crystal, symmetry, system, method, remark, result, observed
YScIn2N4, C2, -, PET-OMat-S (machine-learned potential), -, "speed of sound (shear waves, polycrystal) 3.758 km/s; θD from elastic constants 526.7 K", -
BaAgAs, P6_3/mmc, uniaxial [0001] strain of +1.5%, SevenNet-l3i5+D3(BJ) (machine-learned potential), -, ΔE vs. the undeformed cell 0.944 meV/atom; uniaxial stress σ (positive in tension) 0.741 GPa, -
Sr2HfZrO6, Fm-3m, -, r2SCAN, -, average volume per atom 14.1 Å³/atom, -
Sn2ZrTiO6, Pmm2, -, mBJ, -, directional harmonic mean hole mass ⟨1/mh*⟩⁻¹ 0.652 m_e, -
HfMoN2, P-6m2, -, PET-MAD-S 1.6 (machine-learned potential), -, lowest ω_opt(Γ) (< 0 if imaginary) 131.6 1/cm, -
MnNiSSe, -, 2D form, r2SCAN, doubtful, work function Φ 4.23 eV, -
TiNiSi4, Amm2, -, rSCAN, doubtful: it includes the strain energy of another functional's geometry, E_f -0.14 eV atom⁻¹, -
Al5P2As2Sb, I-4m2, -, PBEsol, doubtful, directional harmonic mean hole mass ⟨1/mh*⟩⁻¹ 0.411 m_e, -
Sr2ZrTiO6, Fm-3m, -, HSEsol, -, calculated minimum direct band gap 3.813 eV, -
WMoS2Se2, P-6m2, -2% uniaxial strain along [1-100], PBE+D3(BJ), doubtful, static εr 13.3, -
defect chalcopyrite ZnIn2Se4, -, (001) in-plane biaxial strain of -2%, PBEsol, -, εzz (z normal to the (001) plane) 2.032 %, -
Nb, -, -, PBEsol+SOC, -, density of states N(E) averaged over approximately EF ± 0.2 eV 1.535 states/eV per atom; ⟨vF⟩ 5.528 10⁵ m/s, -
WGa3, I4/mmm, -, PBE, -, E_f 0.20 eV atom⁻¹, -
SrAu5, P6/mmm, uniaxial [0001] strain of -1.5%, PBE, -, lattice parameter along the a axis 5.730 Å; c 4.611 Å; ρ 13.59 g/cm³; average nearest-neighbor distance ⟨dNN⟩ 2.916 Å; distance from strontium to the closest atom in its first coordination shell 3.308 Å; longest Sr–neighbour distance in the first coordination sphere 3.677 Å, "unstrained SrAu5 (P6/mmm): a = 5.627, c = 4.616 Å (diffraction)"
SrHfCu8Ge2, Cmmm, "ε_biax = -2.4% in the (010) plane, all other strains zero", PBEsol, doubtful, ΔE vs. the undeformed cell 17.45 meV/atom, -
LuYTa2O8, P2, -, revPBE, -, me* 2.18 m_e, -
Cd5ZnS3Se3, P3m1, -, PET-OMat-S (machine-learned potential), -, bulk modulus K 50 GPa, -
In3Ga2P3As2, Imm2, (010) in-plane biaxial strain of -1.5%, SevenNet-0 (machine-learned potential), -, ΔE vs. the undeformed cell 3.489 meV/atom; mean in-plane stress σ∥ (positive = tensile) -1.487 GPa, -
chalcopyrite CuGaTe2, -, uniaxial [001] strain of -0.75%, PBE+D3, doubtful: the gap is so narrow that the bands may be crossed or inverted, calculated bandgap 0.12 eV, "CuGaTe2 (I-42d): band gap = 1.24 eV (300 K, p-type)"
Sn3GeSi2N8, Pm, (010) in-plane biaxial strain of +0.75%, PET-OMat-S+D3(BJ) (machine-learned potential), -, average volume per atom 13.9 Å³/atom, -
Mn2PF, Pm, -, PBE, -, average volume per atom 16.3 Å³/atom, -
Sr2TlAsI2, P-6m2, "ε_biax = +2.25% in the (0001) plane, all other strains zero", GW (G₀W₀@PBEsol), -, calculated minimum direct band gap 1.349 eV, -
PbHCl, P6_3/mmc, -, RPBE, -, E_f -0.30 eV atom⁻¹, -
ordered Cd0.5Zn0.5Te, P3m1, -, HSE06@PBE, -, calculated minimum direct band gap 1.340 eV, -